First-principles data

Within r²SCAN, the Y-Pd-Au compound Y$_{3}$PdAu$_{2}$ [P4/mmm] is found to have a volume of 22.5 A^3/atom.

ordered BaPd$_{2}$Sn$_{0.5}$Ge$_{1.5}$ [P-4m2] was studied in r²SCAN, where its volume equals 21.9 A^3/atom.

the Ta-Nb-Ru compound Ta$_{2}$Nb$_{3}$Ru [Cmmm] was studied in r²SCAN, where its volume equals 17.2 A^3/atom.

the Pd-Zn-Al compound Pd$_{4}$ZnAl [Pnma] was studied in r²SCAN, where its volume equals 14.4 A^3/atom.

La12Ir6Sn [Im-3] was studied in r²SCAN, where its volume equals 29.9 A^3/atom.

ordered Sr$_{0.5}$Ca$_{0.5}$OHCl [P3m1] was studied in r²SCAN, where its volume equals 17.2 A^3/atom.

palladium zinc selenide (Pd$_{5}$ZnSe) [P4/mmm] was studied in r²SCAN, where its volume equals 15.6 A^3/atom.

Within r2SCAN+U, Ni$_{5}$Ti(PO$_{4}$)$_{6}$ [R3] is found to have a volume of 11.7 A^3/atom.

Within r2SCAN+rVV10, LiTlPaSe3 [P21/m] is found to have a volume of 28.4 A^3/atom.

Within r2SCAN+U, gold vanadium oxide (AuV$_{2}$O$_{6}$) [C2/c] is found to have a volume of 14.4 A^3/atom.

the Cr-Pd-Pt compound CrPdPt$_{2}$ [P4/mmm] was studied in r²SCAN, where its volume equals 14.6 A^3/atom.

Within r²SCAN, BaAuZn2Ge [I4mm] is found to have a volume of 22.0 A^3/atom.

Within r²SCAN, the Li-Cd compound Li$_{13}$Cd$_{3}$ [Amm2] is found to have a volume of 19.0 A^3/atom.

Within r²SCAN, the Mg-Cu-Al compound Mg$_{2}$Cu$_{2}$Al$_{3}$ [C2/m] is found to have a volume of 16.2 A^3/atom.

Within r²SCAN, Au12In3Al [P4/mmm] is found to have a volume of 18.0 A^3/atom.

Within r²SCAN, Mg3Rh4Bi [R-3m] is found to have a volume of 15.7 A^3/atom.

Eu3Ag2 [P4/mbm] was studied in r²SCAN, where its volume equals 30.7 A^3/atom. Experiment gives it a volume of 32.32 Å³/atom (diffraction).

Within r2SCAN+rVV10, La$_{6}$Ge$_{2}$SbTe$_{3}$ [C2/m] is found to have a volume of 33.2 A^3/atom.

lithium cerium yttrium fluoride (Li$_{2}$CeYF$_{8}$) [I-4] was studied in r2SCAN+U, where its volume equals 12.7 A^3/atom.

Within r²SCAN, lithium tantalum fluoride (LiTaF$_{6}$) [Fm-3m] is found to have a volume of 15.0 A^3/atom.

SrPt(BO3)2 [R-3] was studied in r²SCAN, where its volume equals 11.5 A^3/atom.

BaCu5Ga2 [Immm] was studied in r²SCAN, where its volume equals 17.2 A^3/atom.

the Ni-Pt-In compound Ni$_{3}$Pt$_{4}$In [Pmma] was studied in r²SCAN, where its volume equals 14.3 A^3/atom.

Cs$_{2}$Sn$_{2}$SeS$_{2}$ [C2/m] was studied in r2SCAN+rVV10, where its volume equals 33.0 A^3/atom.